## BaGa4O7 (C2/c)
LDA results
remark: doubtful: it includes the strain energy of another functional's geometry
heat of formation: -2.4 eV per atom

## Zr$_{12}$Al$_{5}$InN$_{6}$ (P-62m, hexagonal)
PET-OMat-S (machine-learned potential) results
heat of formation: -1.1 eV per atom

## PbSn$_{3}$Te$_{2}$Se$_{2}$ (Cmmm, orthorhombic)
PBEsol results
heat of formation: -0.3 eV per atom

## BaSi$_{2}$ (Pnma, orthorhombic)
PBEsol results
heat of formation: -0.4 eV per atom
expt.: formation enthalpy = -140 kJ/mol (powder, Knudsen effusion vapour pressures)

## MnPd$_{2}$Ga (I4/mmm, tetragonal)
HSE06 results
remark: doubtful: it includes the strain energy of another functional's geometry
heat of formation: -0.8 eV per atom
expt.: MnPd2Ga (L21, Fm-3m): formation enthalpy = -218 kJ/mol

## Li4Bi4SeS3 (Cm)
PET-OMAD-S+D3(BJ) (machine-learned potential) results
heat of formation: -0.7 eV per atom

## BaSr$_{2}$Mg$_{2}$As$_{4}$ (C2/m, monoclinic)
PET-OMat-S (machine-learned potential) results
heat of formation: -0.9 eV per atom

## W$_{2}$C$_{3}$ (Imm2, orthorhombic)
AM05 results
remark: doubtful: it includes the strain energy of another functional's geometry
heat of formation: 0.7 eV per atom

## Ba4SSe3 (Pmmm)
r²SCAN results
heat of formation: -2.4 eV per atom

## Ge$_{4}$Si (I4$_{1}$/amd, tetragonal)
HSE06 results
heat of formation: 0.0 eV per atom

## Bi2InO4F (C2/m)
r²SCAN results
heat of formation: -1.7 eV per atom

## KGeVCl$_{6}$ (P312, trigonal)
PET-OMat-S (machine-learned potential) results
heat of formation: -1.5 eV per atom

## ScAg2O4 (I41/a)
optB88-vdW results
remark: doubtful: it includes the strain energy of another functional's geometry
heat of formation: -1.5 eV per atom

## HfZr$_{2}$Pt$_{3}$Al$_{3}$ (Amm2, orthorhombic)
HSE06 results
remark: doubtful: it includes the strain energy of another functional's geometry
heat of formation: -1.2 eV per atom

## RhGa$_{4}$ (P-42$_{1}$c, tetragonal)
OFR2 results
remark: doubtful: it includes the strain energy of another functional's geometry
heat of formation: -0.3 eV per atom

## TaMn$_{2}$S$_{6}$ (C2/m, monoclinic)
r²SCAN results
remark: doubtful: it includes the strain energy of another functional's geometry
heat of formation: -0.9 eV per atom

## Y$_{2}$RhGa$_{3}$ (P6$_{3}$/mmc, hexagonal)
vdW-DF-C09 results
remark: doubtful: it includes the strain energy of another functional's geometry
heat of formation: -0.8 eV per atom

## ZrTiN$_{2}$ (I4$_{1}$/amd, tetragonal)
r²SCAN results
heat of formation: -1.9 eV per atom

## ZnCd$_{3}$Te$_{4}$ (P1, triclinic)
SOGGA results
remark: doubtful: it includes the strain energy of another functional's geometry
heat of formation: -0.2 eV per atom

## KAlS$_{2}$ (C2/c, monoclinic)
r²SCAN results
heat of formation: -1.5 eV per atom

## SrPt$_{2}$CuGa (I-4m2, tetragonal)
HSE06 results
remark: doubtful: it includes the strain energy of another functional's geometry
heat of formation: -0.7 eV per atom

## Ca$_{2}$Pd$_{3}$Al$_{4}$Ge (P-4m2, tetragonal)
WC results
heat of formation: -0.7 eV per atom

## Ce$_{2}$InGe$_{2}$ (P4/mbm, tetragonal)
LDA results
remark: doubtful: it includes the strain energy of another functional's geometry
heat of formation: -0.6 eV per atom

## RhNi4 (I4/mmm)
PET-OMat-S (machine-learned potential) results
heat of formation: 0.0 eV per atom